Computed values

Q: What does HSE06 give for AsIrTe in Pca2₁, No. 29?
A: The calculated E_g is 1.35 eV.

Task: estimate the HSE06 result for AsCuLi₂ in F4̄3m, No. 216.
Answer: calculated E_g 1.43 eV

Task: estimate the HSE06 result for chalcopyrite BeP₂Si.
Answer: calculated E_g 1.85 eV

Experiment gives CsCdBr3 (P63/mmc) an optical gap of 4.1 eV (experimental value quoted from earlier work).
Task: estimate the GW (G0W0@HSE06) result for cubic perovskite CsCdBr3 in Pm-3m (start: HSE06).
Answer: calculated E_g 3.11 eV

Q: What does HSE06 give for Mn₂Se₄Sn in C2/m, No. 12?
A: The calculated E_g is 0.55 eV.

Q: What does HSE06 give for I₂Yb in P6₃mc, No. 186?
A: The calculated E_g is 3.02 eV.

Q: What does HSE06+D3 give for Sr2HfGeO6 in C2/m?
A: The calculated E_g is 6.62 eV.

Q: What does HSEsol give for Cl₄HgLi₂ in I4̄, No. 82?
A: The calculated E_g is 4.41 eV.

Q: What does HSE06 give for NaBaAsO4 in P3m1?
A: The calculated E_g is 5.59 eV.

Task: estimate the r²SCAN result for PdBe2 in I4/mmm (no spin).
Answer: calculated E_g 0.00 eV

Q: What does HSE06 give for MnSb₄ in P2₁/c, No. 14?
A: The calculated E_g is 0.00 eV.

Q: What does r2SCAN+U give for FeO₄Rb₃ in Fmm2, No. 42?
A: The calculated E_g is 1.07 eV.